Calculated properties

Ge6S3Se2Te (C2/m) by TM (remark: doubtful: it includes the strain energy of another functional's geometry) => formation energy -0.18 eV per atom
Hf5Pt3 (P-4m2), +1% strain applied along the [001] axis by LDA => density of states within about 0.2 eV of the Fermi level 0.693 states/eV per atom, energy relative to the unstrained cell 1.801 meV/atom, uniaxial stress, positive in tension 3.130 GPa
SSc3 (Cmcm) by PBEsol (remark: without LO-TO splitting) => highest zone-center phonon frequency 295 cm⁻¹
AsCa2Ir3 (R-3m) by r²SCAN+rVV10 => volume 17.5 Å³ per atom
chalcopyrite zinc germanium diarsenide (I-42d), ε = -3% along [100], all other strain components zero by PBEsol (remark: without LO-TO splitting) => highest zone-center phonon frequency 278 cm⁻¹ [lab value: unstrained ZnGeAs2 (I-42d): highest zone-centre phonon 276 cm⁻¹ (room-temperature micro-Raman)]
FeGe2 (I4/mcm), at 3 GPa by r2SCAN => volume 13.9 Å³ per atom
Ga6MgSc (P4/mmm) by r²SCAN+D3(BJ) => volume 16.9 Å³ per atom
CoRhFeGa (Pmmm) by r²SCAN+rVV10 => net magnetic moment 1.23 μB per atom
AcHNaSb (P-6m2), +1% strain applied along the [0001] axis by HSE06 => calculated band gap 1.33 eV
TiTaB2 (Amm2) by r2SCAN => density of states within about 0.2 eV of the Fermi level 0.360 states/eV per atom, mean Fermi velocity 4.957 10⁵ m/s, Drude plasma energy (mean over directions) 4.988 eV, resistivity times mean free path, ρλ (mean over directions) 11.05 10⁻¹⁶ Ω m²
Ag5Ba2S6Y (C2/m), -0.5% biaxial strain parallel to (010) by r²SCAN0 => calculated smallest direct gap 3.190 eV
K3TaSeTe3 (R3m) by r2SCAN => formation energy -1.06 eV per atom
AlAs2B2P (Imm2), +1% strain applied along the [010] axis by PBEsol => energy relative to the unstrained cell 1.011 meV/atom, uniaxial stress, positive in tension 2.098 GPa
PtGe2 (Fm-3m) by PBEsol => elastic Debye temperature 152.0 K
Mg3Ni4Pd2Sb3 (Imm2) by HSE06 => density of states within about 0.4 eV of the Fermi level 0.281 states/eV per atom, energy of mixing from MgPd2Sb and MgNi2Sb in the Fm-3m structure 23.50 meV/atom
dipotassium disulfide (P6_3/mmc) by AFQMC => cohesive energy 3.039 eV/atom
Mg3BN3 (P4/mmm), +0.8% biaxial strain in the (001) plane by MACE-MPA-0 (machine-learned potential) => energy relative to the unstrained cell 0.854 meV/atom, mean in-plane stress, positive in tension 1.550 GPa
AuNaTe (F-43m) by PBEsol => lowest optical phonon at the zone centre (negative if imaginary) 71.18 cm⁻¹
NiPtSr (Imma) by SCAN (remark: doubtful: it includes the strain energy of another functional's geometry) => formation energy -0.55 eV per atom
NiV4 (C2/m), -1.5% biaxial strain parallel to (001) by MS-B86bl => density of states within about 0.2 eV of the Fermi level 1.160 states/eV per atom
Hf2MoIn (P4/mmm) by r2SCAN => formation energy -0.27 eV per atom
Pb3Ge11 (R3m) by PBEsol (remark: doubtful; metallic, and in good metals electrons carry most of the heat; the lattice part leaves out scattering by electrons, so may be too high) => lattice thermal conductivity along the c axis at 300 K 2.706 W/(m K)
Hf3ZrCN3 (Pmmm) by PBEsol => volume 11.7 Å³ per atom
ilmenite nickel titanium trioxide (R-3), +3% strain applied along the [1-100] axis by r²SCAN+rVV10 (remark: not the ground state) => largest spin moment on one atom 1.654 μB, energy relative to the unstrained cell 6.687 meV/atom, uniaxial stress, positive in tension 7.216 GPa [lab value: unstrained NiTiO3 (trigonal, R-3): ordered moment 2.2 μB (for Ni, 4.2 K)]
As2BaCu2 (P4/nmm), strained +2.4% in shear between [001] and [100] by PBEsol => density of states within about 0.2 eV of the Fermi level 0.381 states/eV per atom, energy relative to the unstrained cell 2.195 meV/atom, shear stress 1.510 GPa
AgC2Na (P4/mmm) by optB86b-vdW => lowest optical phonon at the zone centre (negative if imaginary) 99.11 cm⁻¹
BaSe2Te (P4mm), +2% biaxial strain parallel to (001) by PET-OMAD-S (machine-learned potential) => volume 31.0 Å³ per atom
ordered Mg0.5Zn0.5Se (R-3m) by r²SCAN+D3(BJ) => mean electron effective mass 0.24 electron masses
LaPt2As2 (I4/mmm) by PBEsol => lowest optical phonon at the zone centre (negative if imaginary) 77.21 cm⁻¹, resistivity from phonons at 300 K (in the basal plane) 21.76 μΩ cm, resistivity from phonons at 300 K (along c) 59.16 μΩ cm, electron-phonon coupling constant λ 0.701, electrons' mean free path at 300 K 5.066 nm
Ag2CuSn (I4/mmm) by optB88-vdW (remark: doubtful) => mean Fermi velocity 9.661 10⁵ m/s
Cs2Cd2SSe2 (C2/m), +2% biaxial strain in the (100) plane by r2SCAN => lowest optical phonon at the zone centre (negative if imaginary) 29.59 cm⁻¹
AuGeLiS2Se2Sr (P1) by PBEsol => formation energy -0.91 eV per atom